{"formula": "beta-InSe", "sg": "#194", "case": "substitutional As impurity at the Se site (As_{Se}), 1 out of 16", "xc": "PBE+D3(BJ)", "lattice parameter a [Å]": 4.057, "cell length c [Å]": 16.58, "⟨d⟩ from the doped site to its 3 NNs [Å]": 2.601, "relative change in mean atomic volume [%]": -0.408}
{"formula": "InGaTe2", "sg": "P4/mmm", "xc": "r2SCAN", "lattice parameter a [Å]": 4.268, "cell length c [Å]": 6.141}
{"formula": "CaAg4Bi2", "sg": "#166", "xc": "PBE", "lattice parameter a [Å]": 4.860, "cell length c [Å]": 24.47, "ρ_calc [g/cc]": 8.855, "⟨dNN⟩ [Å]": 2.990, "minimum interatomic distance [Å]": 2.938}
{"formula": "AuCd-type MoIr", "measured": "a = 4.429, b = 2.752, c = 4.804 Å (polycrystal, X-ray powder diffraction, on the paper's own axes)", "xc": "r2SCAN", "lattice parameter a [Å]": 4.437, "lattice parameter b [Å]": 2.762, "cell length c [Å]": 4.828, "ρ_calc [g/cc]": 16.18, "⟨dNN⟩ [Å]": 2.717, "minimum interatomic distance [Å]": 2.717}
{"formula": "NaAsF6", "sg": "R-3", "case": "Li substituting for Na, 1 in 4", "xc": "PBEsol", "lattice parameter a [Å]": 5.310, "cell length c [Å]": 14.00, "⟨d⟩ from the doped site to its 6 NNs [Å]": 2.162, "relative change in mean atomic volume [%]": -4.288}
{"formula": "β1-Ni3Si", "case": "substitutional Mn impurity at the Ni site (Mn_{Ni}), 1 out of 24", "xc": "PBEsol", "lattice parameter a [Å]": 3.470, "⟨d⟩ from the doped site to its 12 NNs [Å]": 2.471, "relative change in mean atomic volume [%]": 0.714}
{"formula": "Al2TeSe", "case": "two-dimensional structure", "xc": "r2SCAN", "lattice parameter a [Å]": 3.929, "height difference Δz between the highest and lowest atoms [Å]": 4.966}
{"formula": "PdNiGe", "sg": "Pmn21", "measured": "PdNiGe (PbFCl type, P4/nmm): density = 9.74 g/cm³ (X-ray density, X-ray diffraction)", "xc": "PBEsol", "lattice parameter a [Å]": 3.894, "lattice parameter b [Å]": 5.473, "cell length c [Å]": 7.450, "ρ_calc [g/cc]": 9.947, "⟨dNN⟩ [Å]": 2.437, "minimum interatomic distance [Å]": 2.417}
{"formula": "In3NAs2", "sg": "#156", "xc": "r2SCAN", "lattice parameter a [Å]": 4.052, "cell length c [Å]": 10.08}
{"formula": "Pb3ZrTi2O9", "sg": "#99", "case": "substitutional Sb impurity at the Pb site (Sb_{Pb}) (site 1 of 3), 1 out of 6", "xc": "PBEsol", "lattice parameter a [Å]": 3.963, "cell length c [Å]": 12.56, "⟨d⟩ from the doped site to its 4 NNs [Å]": 2.194, "relative change in mean atomic volume [%]": 0.230}
{"formula": "InGa3Te2Se2", "sg": "#156", "case": "substitutional As impurity at the Se site (As_{Se}) (site 1 of 2), 25% As substitution", "xc": "PBE+D3(BJ)", "lattice parameter a [Å]": 3.986, "cell length c [Å]": 16.06, "⟨d⟩ from the doped site to its 3 NNs [Å]": 2.462, "relative change in mean atomic volume [%]": -1.911}
{"formula": "FeB", "sg": "Cmcm", "measured": "a = 2.951, b = 7.564, c = 2.953 Å (powder, X-ray diffraction, on the paper's own axes); FeB (Pnma): density = 6.75 g/cm³", "xc": "PBEsol", "lattice parameter a [Å]": 2.839, "lattice parameter b [Å]": 7.396, "cell length c [Å]": 2.949, "ρ_calc [g/cc]": 7.151, "⟨dNN⟩ [Å]": 1.962, "minimum interatomic distance [Å]": 1.814}
{"formula": "Ge2InSbSe5", "sg": "#156", "case": "substitutional Pb impurity at the Sb site (Pb_{Sb}), 1 out of 4", "xc": "rev-vdW-DF2", "lattice parameter a [Å]": 3.976, "cell length c [Å]": 16.51, "⟨d⟩ from the doped site to its 6 NNs [Å]": 2.995, "relative change in mean atomic volume [%]": 0.738}
{"formula": "CuIr2S4", "sg": "#141", "measured": "a = 6.864, c = 10.026 Å (10 K, diffraction)", "xc": "PBE", "lattice parameter a [Å]": 7.023, "cell length c [Å]": 9.932}
{"formula": "HgCd2S2Se", "sg": "#156", "case": "substitutional In impurity at the Cd site (In_{Cd}) (next to 3 S and 1 Se), 12.5% In substitution", "xc": "PBE", "lattice parameter a [Å]": 4.291, "cell length c [Å]": 10.53, "⟨d⟩ from the doped site to its 4 NNs [Å]": 2.606, "relative change in mean atomic volume [%]": 1.343}
{"formula": "Cs3ScV2O8", "sg": "P-3m1", "xc": "PBE", "lattice parameter a [Å]": 5.973, "cell length c [Å]": 8.474}
{"formula": "AlB2-type HfB2", "sg": "#191", "measured": "a = 3.141 Å (hexagonal)", "xc": "PBEsol", "lattice parameter a [Å]": 3.127, "cell length c [Å]": 3.450}
{"formula": "Ta2W3CN4", "sg": "#187", "xc": "r2SCAN", "lattice parameter a [Å]": 2.919, "cell length c [Å]": 14.38}
{"formula": "MgZn3O4", "sg": "#215", "case": "substitutional Cu impurity at the Zn site (Cu_{Zn}), 16.7% Cu substitution", "xc": "PBE", "lattice parameter a [Å]": 4.609, "⟨d⟩ from the doped site to its 4 NNs [Å]": 2.008, "relative change in mean atomic volume [%]": -0.390}
{"formula": "GaBAs2", "sg": "#160", "case": "substitutional Sn impurity at the Ga site (Sn_{Ga}), 1 out of 7", "xc": "PBEsol", "lattice parameter a [Å]": 3.706, "cell length c [Å]": 18.66, "⟨d⟩ from the doped site to its 4 NNs [Å]": 2.535, "relative change in mean atomic volume [%]": 1.791}
{"formula": "InGaSeTe", "sg": "#187", "xc": "PBE+D3(BJ)", "lattice parameter a [Å]": 4.060, "cell length c [Å]": 16.46}
{"formula": "SiC", "sg": "#166", "case": "substitutional P impurity at the Si site (P_{Si}), 1 out of 14", "xc": "PBE", "lattice parameter a [Å]": 3.079, "cell length c [Å]": 16.02, "⟨d⟩ from the doped site to its 3 NNs [Å]": 1.857, "relative change in mean atomic volume [%]": -1.158}
{"formula": "Cu2Sb", "sg": "P4/nmm", "case": "Sn substituting for Sb, 1 in 8", "xc": "PBEsol", "lattice parameter a [Å]": 3.950, "cell length c [Å]": 6.062, "⟨d⟩ from the doped site to its 9 NNs [Å]": 2.742, "relative change in mean atomic volume [%]": -0.191}
{"formula": "Ga7AlN2P6", "sg": "#8", "xc": "PBE", "lattice parameter a [Å]": 6.455, "lattice parameter b [Å]": 3.727, "cell length c [Å]": 24.55}
{"formula": "PdNiGe2", "sg": "#26", "xc": "PBEsol", "lattice parameter a [Å]": 3.457, "lattice parameter b [Å]": 6.009, "cell length c [Å]": 5.565, "ρ_calc [g/cc]": 8.916, "⟨dNN⟩ [Å]": 2.392, "minimum interatomic distance [Å]": 2.364}
{"formula": "MnFeNi2", "sg": "Pmmm", "case": "Ti substituting for Mn, 1 in 8", "xc": "PBEsol", "lattice parameter a [Å]": 2.484, "lattice parameter b [Å]": 3.548, "cell length c [Å]": 4.948, "⟨d⟩ from the doped site to its 12 NNs [Å]": 2.523, "relative change in mean atomic volume [%]": 0.655}
{"formula": "TiSnSe4", "sg": "#12", "xc": "PBE+D3(BJ)", "lattice parameter a [Å]": 13.32, "lattice parameter b [Å]": 3.629, "cell length c [Å]": 6.609, "ρ_calc [g/cc]": 5.758, "⟨dNN⟩ [Å]": 2.597, "∠(a, c) of the conventional cell [deg]": 119.4}
{"formula": "MgPt2Al", "sg": "#4", "xc": "r2SCAN", "lattice parameter a [Å]": 4.929, "lattice parameter b [Å]": 4.956, "cell length c [Å]": 4.990, "ρ_calc [g/cc]": 12.04, "⟨dNN⟩ [Å]": 2.583, "∠(a, c) of the conventional cell [deg]": 92.45}
{"formula": "Mg4ZnO5", "sg": "#166", "xc": "r2SCAN", "lattice parameter a [Å]": 2.979, "cell length c [Å]": 36.45}
{"formula": "K2SbNbO6", "sg": "Pmm2", "xc": "r2SCAN", "lattice parameter a [Å]": 3.978, "lattice parameter b [Å]": 7.931, "cell length c [Å]": 4.008}
{"formula": "β-Li3PO4", "measured": "a = 6.115, b = 5.234, c = 4.845 Å (on the paper's own axes), density = 2.48 g/cm³ (lithiophosphate, X-ray)", "xc": "PBEsol", "lattice parameter a [Å]": 6.097, "lattice parameter b [Å]": 5.229, "cell length c [Å]": 4.842, "ρ_calc [g/cc]": 2.491, "⟨dNN⟩ [Å]": 1.693, "average distance from P to its 4 nearest neighbors [Å]": 1.554}
{"formula": "PtCoAl", "sg": "#107", "xc": "PBEsol", "lattice parameter a [Å]": 2.751, "cell length c [Å]": 10.10, "ρ_calc [g/cc]": 12.20, "⟨dNN⟩ [Å]": 2.508, "minimum interatomic distance [Å]": 2.452}